Simulation summary

crystal	symmetry	case	theory	result	experimental value
Pd2MgCu3	P4/mmm	-	WC	density of states within about 0.2 eV of the Fermi energy 0.334 states/eV per atom	-
EuC$_{2}$ (europium dicarbide)	I4/mmm, no. 139	-	DFT-PBEsol	density of states within about 0.2 eV of the Fermi energy 2.200 states/eV per atom; mean Fermi velocity ⟨v$_{F}$⟩ 0.702 10⁵ m/s; spin polarisation of the electronic states near the Fermi level 94.32 %; max. atomic spin moment m$_{s}$ 6.416 Bohr magnetons	-
HfCu$_{3}$	Pm$\bar{3}$m, no. 221	in the VCu$_{3}$ lattice	rVV10	density of states within about 0.2 eV of the Fermi energy 1.023 states/eV per atom; mean Fermi velocity ⟨v$_{F}$⟩ 3.256 10⁵ m/s	-
ZrPd2Mg	Fm-3m	-	LDA+SOC	density of states within about 0.2 eV of the Fermi energy 0.636 states/eV per atom	-
AgAl$_{4}$	R$\bar{3}$m, no. 166	-	DFT (r2SCAN)	density of states within about 0.2 eV of the Fermi energy 0.324 states/eV per atom	-
NbMo$_{3}$	Immm, no. 71	pressurized to 8 GPa	MS-B86bl	density of states within about 0.2 eV of the Fermi energy 0.484 states/eV per atom; mean Fermi velocity ⟨v$_{F}$⟩ 7.716 10⁵ m/s	-
full-Heusler ScCo$_{2}$Sn	-	pressurized to 5 GPa	DFT-PBEsol	density of states within about 0.2 eV of the Fermi energy 0.383 states/eV per atom; mean Fermi velocity ⟨v$_{F}$⟩ 4.012 10⁵ m/s; spin polarisation of the electronic states near the Fermi level 74.76 %; max. atomic spin moment m$_{s}$ 0.612 Bohr magnetons	ScCo2Sn (Fm-3m) at ambient pressure: ordered moment = 0.55 μB (for Co, magnetization at 5 K)
Sc$_{2}$IrAg	Fm$\bar{3}$m, no. 225	in the Sc$_{2}$IrCu lattice	DFT-PBEsol	density of states within about 0.2 eV of the Fermi energy 0.581 states/eV per atom; mean Fermi velocity ⟨v$_{F}$⟩ 4.820 10⁵ m/s; Drude ħω_p (rms average over x, y and z) 4.804 eV; ρ$_{0λ}$ averaged over transport directions 11.67 10⁻¹⁶ Ω m²	-